First-principles data

PBE predicts that MgCd5O6 in P3m1 has a volume of 16.1 Å3/atom.
rVV10 gives Mo<sub>4</sub>SSe<sub>4</sub>Te<sub>3</sub> in Pm an a-axis lattice constant of 5.906 Å, a lattice parameter b of 3.427 Å, a cell parameter along the c axis of 13.63 Å, a crystal density of 6.712 g/cc, an average nearest-neighbor distance of 2.583 Å and a cell angle beta (conventional cell) of 91.62 degrees.
r2SCAN predicts that RbV<sub>3</sub>O<sub>6</sub>F in R-3 has a largest atomic spin magnetic moment of 1.110 μB.
r2SCAN gives SnSi3Ge4 in Cc a crystal density of 4.465 g/cc, an average nearest-neighbor distance of 2.420 Å, an a-axis lattice constant of 8.003 Å, a lattice parameter b of 13.88 Å, a cell parameter along the c axis of 7.713 Å and a cell angle beta (conventional cell) of 121.1 degrees.
RPBE predicts that a two-dimensional crystal of MnFeBr<sub>4</sub> (uniaxial strain ε<sub>yy</sub> = +4%, y in-plane and ⊥ shortest lattice vector) has a calculated electronic band gap of 0.00 eV.
PBEsol gives CdPbS<sub>2</sub> in Pmmn (keeping the MgPbS<sub>2</sub> lattice) a wavenumber of the lowest-lying optical phonon at the Brillouin zone centre (negative if imaginary) of 29.14 cm-1.
SevenNet-l3i5 (machine-learned potential) gives Cu6SbSn in P4/mmm a K<sub>0</sub> of 116 GPa.
optB88-vdW predicts that KLiH2Te2 in Pm (+1.6% uniaxial strain along [001], other dimensions held) has an effective mass of electrons of 0.51 m₀.
PBEsol predicts that NaBiSe<sub>2</sub> in R-3m (keeping the AgBiSe<sub>2</sub> lattice) has a wavenumber of the lowest-lying optical phonon at the Brillouin zone centre (negative if imaginary) of 88.76 cm-1.
HSE06@PBE predicts that NaLiTa<sub>2</sub>O<sub>6</sub> in R3 (-2% (10-10) biaxial strain) has a calculated electronic band gap of 5.18 eV.
rev-vdW-DF2 predicts that Pt3TeSe5 in P31m (+3% uniaxial strain along [11-20]) has an average transverse strain of -1.147 %.
r2SCAN gives YInN<sub>2</sub> in R-3m a m<sub>h</sub>* (harmonic average over directions) of 0.655 m₀.
MACE-MPA-0 (machine-learned potential) gives Gd2SSe2 in P-6m2 a ΔH<sub>f</sub> of -1.76 eV per atom.
PET-OMat-S+D3(BJ) (machine-learned potential) gives HgSnS<sub>3</sub> in R-3 a volume of 22.6 Å3/atom.
In experiments on RuTi (Pm-3m), the volume is 14.42 Å³/atom (diffraction). PBEsol predicts that B2 RuTi in Pm-3m has a volume of 14.2 Å3/atom.
SCAN gives SrSbP in P4/nmm a calculated electronic band gap of 0.00 eV.
PBE gives Na<sub>2</sub>InCrO<sub>4</sub> in C2/m (-0.75% (001) biaxial strain) a volume of 11.6 Å3/atom.
PBEsol gives Cs2AgInCl6 double perovskite in #225 (uniaxial strain ∥ [111]: +2%, transverse dimensions constant) an elastic strain energy of 1.370 meV per atom and a uniaxial normal stress (compression negative) of 0.892 GPa.
PET-OMat-S (machine-learned potential) gives tetragonal perovskite BaTiO<sub>3</sub> (at a pressure of 7.5 GPa) a wavenumber of the lowest-lying optical phonon at the Brillouin zone centre (negative if imaginary) of -110.9 cm-1.
Measurements on In2Si2O7 (C2/m) find a = 6.626, b = 8.604, c = 4.707 Å (single crystal, 300 K, single-crystal X-ray diffraction, on the paper's own axes). Measurements on In2Si2O7 (C2/m) at ambient pressure find a density of 5112 kg/m³, or 5.112 g/cm³. PBEsol gives thortveitite-type In<sub>2</sub>Si<sub>2</sub>O<sub>7</sub> (at a pressure of 6 GPa) an a-axis lattice constant of 6.574 Å, a lattice parameter b of 8.513 Å, a cell parameter along the c axis of 4.678 Å, a crystal density of 5.162 g/cc, an average nearest-neighbor distance of 1.711 Å and a distance from silicon to the closest atom in its first coordination shell of 1.612 Å.
PBEsol gives Li<sub>4</sub>CoZnIn<sub>2</sub> in R3m a N(E) within ~0.2 eV of E<sub>F</sub> of 0.451 states/eV per atom.
GLLB-SC predicts that SiO<sub>2</sub> in Ama2 (-2% (100) biaxial strain) (remark: doubtful) has a m<sub>h</sub>* (harmonic average over directions) of 4.923 m₀.
PBE gives SnPbS<sub>2</sub> in P4/mmm a volume of 26.5 Å3/atom.
PBEsol+D3(BJ)+SOC gives NaCl-type InAs (ε_[110] = +1.6%, uniaxial) a N(E) within ~0.2 eV of E<sub>F</sub> of 0.558 states/eV per atom and a ⟨v<sub>F</sub>⟩ of 8.265 10⁵ m/s.